Simulation summary

B11 TiCu, uniaxially strained by -0.75% along [110] by PET-OMat-S (machine-learned potential) -> volume 14.3 Å³ per atom [expt.: unstrained TiCu (P4/nmm): volume 14.22 Å³/atom (diffraction)]